According to r2SCAN, Hf1 Mn1 Sn2 (Cmmm, orthorhombic) (no spin) has a volume of 19 Å³ per atom.
At the r2SCAN level, Ta4 W1 (I4/m, tetragonal) shows a volume of 18 Å³ per atom.
At the r2SCAN+U level, Mo1 O6 V3 (R3, rhombohedral) shows a volume of 11 Å³ per atom.
At the r2SCAN+rVV10 level, Au1 Sc1 Te3 (P2_1/m, monoclinic) shows a volume of 29 Å³ per atom.
According to r2SCAN+rVV10, Mg2(CH2O2N)(BO3) (P21) has a volume of 13 Å³ per atom.
At the r2SCAN level, Ba2 Ge1 O6 Sn1 (Pnma, orthorhombic) shows a volume of 16 Å³ per atom.
At the r2SCAN+U level, Mn2O3 (R-3) shows a volume of 10 Å³ per atom. In experiments on it, the volume is 9.87 Å³/atom (diffraction).
At the r2SCAN+U level, Ni2 O5 W1 (P-1, triclinic) shows a volume of 12 Å³ per atom.
According to r2SCAN+rVV10, Bi1 Cu1 P2 Se6 (R-3, rhombohedral) has a volume of 25 Å³ per atom. In experiments on it, the volume is 24.65 Å³/atom (293 K, diffraction).
According to r2SCAN+rVV10, LaGa2P3 (Cmc21) has a volume of 24 Å³ per atom.
According to r2SCAN+U, Mg1 O5 Sc1 Ta1 (P-1, triclinic) has a volume of 12 Å³ per atom.
According to r2SCAN+rVV10, InSbSe3 (R3m) (no spin) has a volume of 29 Å³ per atom.